formula & symmetry & case & lab value & method & theoretical smallest direct gap [eV] \\
\hline
silver zinc lead sulfide (Ag$_{2}$ZnPbS$_{4}$) & I$\bar{4}$ & (001)-plane biaxial strain: -1.5% & - & r2SCAN50 & 3.058 \\
Tl3NbO4 & Imm2 & at 4 GPa & - & r²SCAN & 2.896 \\
KNO$_{5}$Zr & C2/c & - & - & HSE06 & 4.615 \\
ordered GeS$_{0.25}$Se$_{0.25}$Te$_{0.5}$ & R3m & (0001)-plane biaxial strain: -1% & - & PBEsol & 0.408 \\
Be$_{4}$O$_{3}$S & Amm2 & (001)-plane biaxial strain: +1% & - & PBEsol & 2.908 \\
Ca$_{4}$F$_{4}$SeTe & Cmmm & (001)-plane biaxial strain: +1% & - & PBEsol & 2.356 \\
full-Heusler AlFe$_{2}$Ta & - & at 4 gigapascals & - & LC-ωPBE & 6.517 \\
ordered In$_{0.2}$Al$_{0.8}$N & R$\bar{3}$m & (0001)-plane biaxial strain: +0.8% & In0.2Al0.8N (alloy, P63mc): band gap = 4.24 eV (film, along c, 300 K, spectroscopic ellipsometry) & HSE06 & 4.499 \\
CsScSTe & R3m & - & - & TM & 1.276 \\
BCl & P4$_{2}$/nmc & at 1.5 gigapascals & - & rVV10 & 2.958 \\
scandium silver sulfide (ScAgS$_{2}$) & P3m1 & - & - & r²SCAN & 2.304 \\
beryllium cadmium zinc telluride (BeCd$_{2}$Zn$_{3}$Te$_{6}$) & P3m1 & - & - & HSE06 & 1.803 \\